Ti2W2GeSi [P4mm] | OFR2 | mean density of states in a window of roughly ±0.2 eV centred on EF 0.674 states/eV per atom
ZnAg₂GeTe₄ [I4̄2m, tetragonal] | DFT-PBEsol | compression modulus 49 GPa
W-Ni-Mg compound WNi₃Mg₂ [P4/mmm, tetragonal] | DFT-HSE06 | mean density of states in a window of roughly ±0.2 eV centred on EF 0.469 states/eV per atom | Hill-averaged shear modulus GH 70.53 GPa | VRH Young's modulus 180.2 GPa | second-order elastic constant C11 260.8 GPa | second-order elastic constant C12 64.22 GPa | second-order elastic constant C13 99.47 GPa
W-Cu-Ni compound WCu₂Ni [P4/mmm, tetragonal] | r²SCAN+rVV10 | calculated E_gap 0.0 eV
ordered Mo₀.₆₂₅W₀.₃₇₅ [P4/mmm, tetragonal] | DFT-r2SCAN | ρ_calc 13.60 g cm⁻³ | nearest-neighbor distance averaged over all atoms 2.734 Å | cell parameter a 3.157 Å | cell parameter along the c axis 12.63 Å | avg. 1NN shell distance (Mo site) 2.893 Å
La-Y-In-Zn compound LaYInZn [F4̄3m, cubic] | DFT-r2SCAN | ρ_calc 6.272 g cm⁻³ | nearest-neighbor distance averaged over all atoms 3.274 Å | cell parameter a 7.560 Å | avg. NN distance at the In site (8 neighbors) 3.274 Å
TaInTlKSe₄ [I222, orthorhombic] | PET-OMAD-S+D3(BJ) (machine-learned potential) | atomic volume 27 Å3/atom
SrPdF₆ (strontium palladium fluoride) [R3̄m, rhombohedral] | mBEEF | atomic volume 14 Å3/atom
SnZrCl6 [R-3], -0.8% uniaxial strain along [0001] | DD-r²SCANH | calculated smallest direct gap 4.205 eV
Sc-Y-In-Ga compound ScYInGa [P4mm, tetragonal] | DFT-PBEsol | bulk resistivity × MFP, directional mean 19.25 10⁻¹⁶ Ω m² | in-plane ρ0 × λ (⊥ c) 19.06 10⁻¹⁶ Ω m² | (ρλ)_c 19.64 10⁻¹⁶ Ω m² | Poisson's ratio (Voigt–Reuss–Hill average) 0.325 | polycrystalline longitudinal sound velocity 4.268 km s⁻¹ | transverse elastic wave velocity in the polycrystal 2.172 km s⁻¹
ZrNiSi (zirconium nickel silicide) [P6̄2m, hexagonal] | HSE12s+SOC | mean density of states in a window of roughly ±0.2 eV centred on EF 0.303 states/eV per atom
CoSbS [Pmn2₁, orthorhombic], on the lattice of CoAsS | DFT-HSE06 (remark: doubtful) | calculated E_gap 0.7 eV; vs experimental value: unstrained CoSbS (Pbca): band gap 0.69 eV (polycrystal, Arrhenius slope of the intrinsic resistivity above 700 K)
BaSrLa4Zn2O10 [I422] | TASK | calculated smallest direct gap 4.719 eV
Nb-Ag compound Nb₅Ag [Cmmm, orthorhombic], +3% uniaxial strain along [100] | DFT-HSE06 | lowest optical phonon frequency at Γ (imaginary shown as negative) 88.99 cm-1
BaPdP (barium palladium phosphide) [P6₃/mmc, hexagonal], on the lattice of BaCuP | DFT-PBEsol | nearest-neighbor distance averaged over all atoms 2.686 Å | avg. NN distance at the Pd site (3 neighbors) 2.380 Å
ordered Cd₀.₂Mg₀.₈S₀.₈Se₀.₂ [R3m, rhombohedral] | PET-MAD-S 1.6 (machine-learned potential) | compression modulus 56 GPa